Formula	Space group	System	Method	Remark	Atomic volume [Å³ per atom]	observed
intermetallic CuTi4Al5	P4/mmm	-	PET-MAD-S 1.6 (machine-learned potential)	-	15.4	-
PbSiP2	I-42d	-	rSCAN	-	22.6	-
C10H10Cl4N2Pt	C2/m	pressure: 2 GPa	MACE-MPA-0+D3(BJ) (machine-learned potential)	-	10.8	C10H10Cl4N2Pt (C2/m) at ambient pressure: volume 11.74 Å³/atom (173 K, diffraction)
chromium molybdenum telluride (Cr2MoTe6)	C2/m	-	r2SCAN+rVV10	doubtful	26.3	-
beta-tungsten monoboride	-	under uniaxial strain of +1.6% in the [010] direction	HISS+SOC	-	10.2	unstrained WB (I41/amd): volume 10.27 Å³/atom (diffraction)
KSbCl4	C2/m	-	r2SCAN+D3(BJ)	-	29.4	-
intermetallic CaY3Al8	R3m	(0001) biaxial strain, ε = -3%	MACE-MPA-0 (machine-learned potential)	-	19.7	-
intermetallic TaVMoGa4	I-4m2	-	r2SCAN+SOC	-	15.1	-
europium cobalt germanide (EuCoGe3)	I4mm	-	PET-OMat-S (machine-learned potential)	-	18.6	-
tungsten gold selenide (W2AuSe4)	Fd-3m	-	HSE	doubtful: the cells may be in different spin or electronic states, so their differences needn't come from the stated change	21.5	-
copper iridium tin selenide (CuIrSnSe4)	Imma	-	r²SCAN	-	21.9	-
calcium mercury arsenide (CaHgAs)	C2/m	-	PBEsol+D3	-	23.6	-
Be2Mg3Se2Te3	R3m	-2% biaxial strain in the (0001) plane	HSE	-	25.4	-
CuAl2PSe2	I-4m2	-	HSE	-	21.4	-
Si4Ge3Sn	Cmm2	-	MACE-MPA-0 (machine-learned potential)	-	23.0	-
Ba3As2Sb	P-62m	-3.6% biaxial strain in the (10-10) plane	HSE	-	37.0	-
cesium lead telluride (Cs2PbTe2)	Ibam	(001) biaxial strain, ε = -1.2%	r²SCAN	-	50.8	-
Pt2Cu2Zn	R-3m	-	HISS	-	13.7	-
C6H4O4	P21/c	-	r2SCAN+D3(BJ)	-	9.7	-
tantalum monoarsenide (TaAs)	Fm-3m	-	GGA-PBEsol	-	17.6	-
Mg3Zn3S5Se	P1	under uniaxial strain of -1.2% in the [100] direction	r²SCAN	-	21.5	-
titanium selenide (Ti5Se4)	I4/m	pressure: 7.5 GPa	GGA-PBEsol	-	16.4	-
C2H4O2SSe	Pc	pressure: 3 GPa	PET-OMat-S+D3(BJ) (machine-learned potential)	-	10.1	C2H4O2SSe (Pc) at ambient pressure: volume 11.87 Å³/atom (173 K, diffraction)
intermetallic Nb3TaMo4	P4/mmm	-	DFT-LDA	-	16.0	-